First-principles data

| Compound | Symmetry | System | Method | Average volume per atom [Å³ per atom] | expt. |
|---|---|---|---|---|---|
| hexagonal barium difluoride | P63/mmc | 8 GPa | r2SCAN | 15 | BaF2 (Fm-3m) at ambient pressure: volume 19.86 Å³/atom (diffraction) |